First-principles data

At the r2SCAN meta-GGA level, the (110) surface plane of tetragonal Al1 Cr1 Mo1 in I4mm (8.8 Å thin film) (remark: doubtful: it includes the strain energy of another functional's geometry) shows a surface energy of 2.34 J/m2.
According to DFT (PBE), the (100) surface plane of tetragonal Mg5 S3 Te2 in I-4m2 (8.6 Å thin film) has a calculated smallest direct gap of 2.138 eV.
At the DFT (PBEsol) level, a neutral vacancy on the N sublattice in delta′-Ti2N (in the nitrogen-rich limit, using a cell of 30 atoms) shows a defect formation energy of 4.88 eV.
According to r2SCAN+D3(BJ)-ATM, a Cl-on-Te substitution in a sheet of Bi1 Sb1 Se2 Te1 (1 out of 7) has a work function of 4.68 eV.
At the r2SCAN meta-GGA level, Ta2NbIr in Fm-3m shows a density of states within about 0.4 eV of the Fermi level of 0.458 states/eV per atom.
At the DFT (PBE) level, trigonal C4 Cs3 K1 Pt2 in P3m1 (remark: doubtful) shows a hole mass (harmonic mean over directions) of 0.386 m_e.
At the rev-vdW-DF2 level, a sheet of 3R-WS2 (thickness of 3 layers) (remark: doubtful) shows an ionization energy of 5.29 eV. In the lab, WS2 (R3m) shows an ionisation energy of 5.74 eV (film, 1 layer).
According to DFT (PBEsol), a Cd-on-K substitution in rhombohedral KNbO3 (1 out of 7) has a lattice constant a of 5.630 Å, a lattice constant c of 6.915 Å, a mean distance from the doped site to its 12 nearest neighbours of 2.793 Å and a change in volume per atom of -1.376 %.
At the DFT-LDA level, the (110) surface plane of As1 Ga1 (8.1 Å thin film) shows an electron affinity of 4.19 eV. When it is measured, the electron affinity is 4.07 eV (single crystal, (110) face, photoelectric threshold minus gap).
At the HSE06 hybrid DFT level, a neutral vacancy on the Se sublattice (site 2 of 3) in a sheet of S1 Se1 Zr1 (24 atoms/cell) (remark: doubtful: the k-mesh, or the interpolation on it, may be too coarse) shows a calculated widest gap near the Fermi level of 1.560 eV, a calculated gap between filled and empty levels of 0.357 eV, a net spin moment of the cell of 0.000 μB and a largest spin moment on one atom of 0.000 μB.
At the DFT (PBEsol) level, the (0001) surface plane of 4H-Au in P63/mmc (11.9 Å thin film) shows a mean distance to the nearest neighbour of 2.868 Å, a distance between the film's outermost nuclei of 9.540 Å and a shortest distance between two atoms of 2.868 Å.
At the MACE-MPA-0 (machine-learned potential) level, the (100) surface plane of orthorhombic Mo1 N1 Ti1 in Imma (4.1 Å thin film) shows a surface energy of 2.09 J/m2.
According to DFT (PBEsol), Ti substituting for Y in YScInN3 in Imm2 (1 in 5) has a substitution energy of 0.82 eV.
According to PET-OMAD-S (machine-learned potential), tetragonal Au3 In1 in I4/mmm has an energy of formation of -0.12 eV/atom.
According to RPBE, a Br-on-Se substitution (next to 1 Mg and 3 Zn) in trigonal Mg1 Se2 Zn1 in P3m1 (1-in-18 doping, with -0.8% equibiaxial strain parallel to (0001)) (remark: doubtful) has a net spin moment of the cell of 0.126 μB and a largest spin moment on one atom of 0.007 μB.
At the HSE06+D3(BJ)-ATM level, the (10-10) surface plane of Al1 N1 (16.2 Å thin film) shows a calculated band gap of 3.97 eV. Experiment gives bulk Al1 N1 (wurtzite, P63mc) a band gap of 6.28 eV (300 K).